Formula  Space group  Case  Method  Remark  Result  expt.
LiFeO3  R-3  -  LDA+U  doubtful  effective mass of electrons 4.54 mₑ  -
Ag2AlBSe4  I-4  -  DFT (PBEsol)  -  effective mass of electrons 0.13 mₑ  -
AlInO2  I4mm  -  G0W0+BSE  -  real part of the complex refractive index at 589 nm with excitonic effects 2.394  -
CsKRb2Li4Te4  I4mm  -  GW (G0W0@r2SCAN)  -  calculated Eg 3.88 eV  -
BC8 Si  -  at 8 GPa  modified Tersoff (force field)  -  volume 16.9 Å³ per atom  Si (Ia-3) at ambient pressure: volume 18.26 Å³/atom (diffraction)
AlZn3  R-3m  -3% biaxial strain in the (0001) plane  r2SCAN meta-GGA  doubtful: the k-mesh, or the interpolation on it, may be too coarse  ΔE vs. the undeformed cell 3.146 meV per atom; mean in-plane stress (negative in compression) -0.540 GPa  -
Ag2CdGeS2Se2  Fmm2  -  HLE17  -  effective mass of electrons 0.17 mₑ  -
CaBeZnTe3  P3m1  -  r2SCAN meta-GGA  -  density 4.482 g/cc; average nearest-neighbour interatomic distance 2.621 Å; a 4.322 Å; c 11.39 Å; ⟨dNN⟩ (Ca site, 4-fold coordination) 2.981 Å  -
InGa3PSb3  P3m1  -  DFT-LDA  -  electronic density of states near the Fermi level (within about 0.2 eV) 0.082 states/eV per atom  -
Heusler ScPd2Sn  Fm-3m  +2% uniaxial strain along [001]  DFT (PBEsol)  -  electronic density of states near the Fermi level (within about 0.2 eV) 0.482 states/eV per atom; mean Fermi velocity ⟨vF⟩ 4.856 10⁵ m/s; Drude ħω_p (rms average over x, y and z) 4.356 eV; free-carrier plasma energy in the ab plane 4.273 eV; Drude plasma frequency for light polarized along c 4.516 eV; orientation-averaged ρλ product 14.08 10⁻¹⁶ Ω m²  -
HfPdGe  Pnma  -  DFT (PBEsol)  -  θD from elastic constants 348.0 K  -
LaYV2O8  I-4  -1% biaxial strain in the (100) plane  SevenNet-0 (machine-learned potential)  -  ΔE vs. the undeformed cell 1.341 meV per atom; mean in-plane stress (negative in compression) -1.658 GPa  -